| Formula | Symmetry | Case | measured | Theory | Remark | Result |
|---|---|---|---|---|---|---|
| MgGeN2 | R3m, rhombohedral | - | - | WC | - | atomic volume 12 Å³ per atom |
| Ba3B2Mn3O12 | P-62m, hexagonal | - | - | PBE+U | - | cell parameter a 8.685 angstrom; c-axis length 3.862 angstrom |
| NbZrTiO6 | P3m1, trigonal | - | - | PBE | - | formation enthalpy -2.8 eV atom⁻¹ |
| YTaO4 | P2_1, monoclinic | +1% equibiaxial strain in (010), other strain components zero | - | PBE | - | energy relative to the unstrained structure 2.246 meV per atom; average in-plane stress (tensile positive) 3.292 GPa |
| SnGe3 | P63mc | - | - | LDA | - | atomic volume 25 Å³ per atom |
| Ga2SeS | P-6m2 | +1% uniaxial strain along [1-100] | - | PBE+D3(BJ) | - | cell parameter a 3.718 angstrom; c-axis length 15.67 angstrom; crystallographic density D_x 4.461 g/cm³; average distance from each atom to its closest neighbor 2.418 angstrom; smallest first-neighbour distance of sulfur 2.381 angstrom; maximum first-shell bond length around sulfur 2.389 angstrom |
| CrGaF5 | Immm | - | - | RPBE | - | net magnetization 0.6 Bohr magnetons per atom |
| WTe3O12 | Pmm2, orthorhombic | - | - | r2SCAN | doubtful: the average over energy may be far from the value at the Fermi level itself, and can even change the other way | DOS near E_F (about ±0.4 eV) 0.203 states/eV per atom |
| K2RuMoO6 | P4/mmm, tetragonal | - | - | PBE | - | cell parameter a 3.928 angstrom; c-axis length 7.875 angstrom; crystallographic density D_x 5.073 g/cm³; average distance from each atom to its closest neighbor 2.100 angstrom |
| Ge3Si | P3m1, trigonal | (0001) in-plane biaxial strain of +1.5% | - | Tersoff (force field) | - | minimum optical phonon frequency ω_min at the Γ point (imaginary modes negative) 72.17 cm-1 |
| GeSb2S4 | - | sheet, ε_yy = +2.4%, other strain components zero, y in-plane and ⊥ shortest lattice vector | - | LDA | doubtful | electron work function 5.4 eV |
| WMoO6 | Amm2, orthorhombic | (001) in-plane biaxial strain of -1.5% | - | rev-vdW-DF2 | - | atomic volume 13 Å³ per atom |
| Fe2P3O10 | P2_1/m, monoclinic | - | - | PBE+U | - | cell parameter a 4.748 angstrom; cell parameter along the b axis 8.521 angstrom; c-axis length 8.983 angstrom; interaxial angle β in the conventional cell 97.70 deg |
| Mg5ZnO6 | Amm2, orthorhombic | - | - | PBE | doubtful: it includes the strain energy of another functional's geometry | formation enthalpy -2.5 eV atom⁻¹ |
| PbGeO2 | P4mm, tetragonal | - | - | PBEsol | - | calculated smallest valence-to-conduction band gap at the same k-point 1.792 eV |
| AlN | P6_3/mmc, hexagonal | - | AlN (F-43m): smallest direct gap 5.93 eV (film, spectroscopic ellipsometry) | GW (G0W0 from PBE) | - | calculated smallest valence-to-conduction band gap at the same k-point 6.535 eV |
| ScTi3N4 | Pm-3m | - | - | PBEsol | doubtful: it includes the strain energy of another functional's geometry | formation enthalpy -2.2 eV atom⁻¹ |
| InAl2AsSb2 | Cm | - | - | MACE-MPA-0 (machine-learned potential) | - | minimum optical phonon frequency ω_min at the Γ point (imaginary modes negative) 54.39 cm-1 |
| TaN | Fm-3m, cubic | fixed VN cell | - | PBEsol | - | average distance from each atom to its closest neighbor 2.044 angstrom; ⟨d⟩ from the Ta site to its 6 NNs 2.044 angstrom |
| Al6Se5S | - | sheet | - | HSEsol | - | E_vac − E_CBM 3.8 eV |
| rock-salt SrO | Fm-3m | - | static permittivity 13.3 (cubic) | PBEsol | - | low-frequency dielectric constant 19 |
| TaO2 | I4_1/amd, tetragonal | pressurized to 6 GPa | TaO2 (I41/a) at ambient pressure: volume 11.31 Å³/atom (diffraction) | PET-OMAD-S (machine-learned potential) | - | atomic volume 11 Å³ per atom |
| VIr2TaO8 | Cmm2, orthorhombic | - | - | r2SCAN | - | calculated smallest valence-to-conduction band gap at the same k-point 0.494 eV |
| Cr3GaO | Pm-3m, cubic | - | - | PBE | - | DOS near E_F (about ±0.2 eV) 0.989 states/eV per atom |